Simulation summary

With HSE06@PBE, we obtain for Br3 Cs2 I3 Nb2 (Amm2) (+1% (001) biaxial strain, out-of-plane dimension fixed) a calculated minimum vertical band gap of 1.668 eV.
Calculations on LaYLu2O6 (Pm) (-1% uniaxial strain along [100]) with HSE06@PBE yield a calculated minimum vertical band gap of 5.374 eV.
With WC, we obtain for Cd2 Mg1 Se4 Zn1 (I-4) (under biaxial strain of -1.2% in the (001) plane) a calculated minimum vertical band gap of 1.127 eV.
Calculations on LiI (P63mc) with HSE06@PBE yield a calculated minimum vertical band gap of 5.355 eV. As measured, LiI (P63mc) has an optical gap of 6.12 eV (film, exciton spectrum).
Calculations on N1 Nb1 O1 (I41md) (uniaxially strained by +2% along [110]) with GW (G0W0@PBE) yield a calculated minimum vertical band gap of 2.157 eV. Experimentally, N1 Nb1 O1 (P21/c) has an optical gap of 2.1 eV (at an unstated temperature, on a film).
Calculations on Hf1 O8 Si1 Sn2 (Cmmm) (under biaxial strain of +3% in the (001) plane) with PBEsol yield a calculated minimum vertical band gap of 1.850 eV.
Calculations on NaLaTi2O6 (sodium lanthanum titanate) (Amm2) (under biaxial strain of +2.4% in the (010) plane) with PBEsol yield a calculated minimum vertical band gap of 2.283 eV.
With r2SCAN, we obtain for Cu2 In1 O4 Sc1 (C2/m) a calculated minimum vertical band gap of 1.601 eV.